{"compound": "BaF2", "space_group": "P4/nmm", "system": "-0.5% uniaxial strain along [110]", "expt.": "unstrained BaF2 (Fm-3m): band gap = 10.5 eV", "method": "HSE06", "calculated VBM–CBM gap [eV]": 8.48}
{"compound": "double perovskite Ba2ZnMoO6", "method": "PBEsol", "calculated VBM–CBM gap [eV]": 2.20}
{"compound": "Mg6MnO8", "space_group": "Fm-3m", "system": "+1% uniaxial strain along [001]", "method": "PBE0-1/3", "calculated VBM–CBM gap [eV]": 5.77}
{"compound": "MgLa2GeO6", "space_group": "R-3", "system": "-1% biaxial strain in the (0001) plane", "method": "PBEsol", "calculated VBM–CBM gap [eV]": 4.41}
{"compound": "Bi2GeN", "space_group": "No. 194", "method": "PBEsol", "calculated VBM–CBM gap [eV]": 0.00}
{"compound": "HfMo3Se2Te6", "space_group": "P3m1", "method": "revTPSS", "calculated VBM–CBM gap [eV]": 0.00}
{"compound": "CuGeF4", "space_group": "No. 15", "system": "under 9 GPa pressure", "method": "r2SCAN0", "calculated VBM–CBM gap [eV]": 4.24}
{"compound": "RhPt3", "space_group": "No. 221", "method": "HSE06", "calculated VBM–CBM gap [eV]": 0.00}
{"compound": "Ag2SnPbTe4", "space_group": "Fmm2", "system": "on the lattice of Ag2SnGeTe4", "method": "PBEsol", "calculated VBM–CBM gap [eV]": 0.00}
{"compound": "Y2GaAlN4", "space_group": "C2/m", "method": "HSE06", "calculated VBM–CBM gap [eV]": 2.15}
{"compound": "NaInHfF6", "space_group": "No. 149", "system": "biaxial ε_∥ = +3%, (10-10) plane", "method": "HSE06", "calculated VBM–CBM gap [eV]": 5.68}
{"compound": "Co3Pd2Si5", "space_group": "No. 123", "system": "lattice fixed to that of Co3Ni2Si5", "method": "r2SCAN+rVV10", "calculated VBM–CBM gap [eV]": 0.00}
{"compound": "Cs2NiH5", "space_group": "No. 123", "method": "HISS", "remark": "doubtful", "calculated VBM–CBM gap [eV]": 0.42}
{"compound": "LuAlTa2N4O2", "space_group": "No. 42", "method": "LC-ωPBE", "calculated VBM–CBM gap [eV]": 5.10}
{"compound": "RuO4", "space_group": "C2/c", "system": "-2% biaxial strain in the (001) plane", "method": "GW (G0W0 from PBEsol)", "calculated VBM–CBM gap [eV]": 4.63}
{"compound": "wurtzite-derived Zn2PN3", "system": "+2.4% strain applied along the [100] axis", "expt.": "unstrained Zn2PN3 (Cmc21): band gap = 3.7 eV (powder, diffuse reflectance)", "method": "HSE06", "calculated VBM–CBM gap [eV]": 4.10}
{"compound": "Y2Se3", "space_group": "P-3m1", "system": "+1.5% shear strain between [1-100] and [0001]", "method": "QSGW", "calculated VBM–CBM gap [eV]": 2.20}
{"compound": "Sr3MnFeO7", "space_group": "No. 63", "method": "HSE12s", "remark": "not the ground state", "calculated VBM–CBM gap [eV]": 0.00}
{"compound": "TiAlTa2O8", "space_group": "No. 82", "system": "lattice fixed to that of YAlTa2O8", "method": "HSE06", "calculated VBM–CBM gap [eV]": 2.25}
{"compound": "Pb2Cd3SnTe6", "space_group": "No. 156", "method": "vdW-DF3-opt1", "calculated VBM–CBM gap [eV]": 0.00}
{"compound": "C10H6Cl2N2S2", "space_group": "No. 2", "system": "under 1 GPa pressure", "method": "DD-RSH-CAM", "calculated VBM–CBM gap [eV]": 4.56}
{"compound": "Sr2SnO4", "space_group": "Cmce", "expt.": "optical gap = 4.6 eV (roughly, at an unstated temperature, by optical absorption)", "method": "LDA", "calculated VBM–CBM gap [eV]": 2.90}
{"compound": "C9H9NO2", "space_group": "No. 2", "system": "biaxial ε_∥ = +2.4%, (001) plane", "method": "HSE06+D3", "calculated VBM–CBM gap [eV]": 4.10}
{"compound": "ZnNiN", "space_group": "No. 123", "method": "vdW-DF3-opt1", "calculated VBM–CBM gap [eV]": 0.00}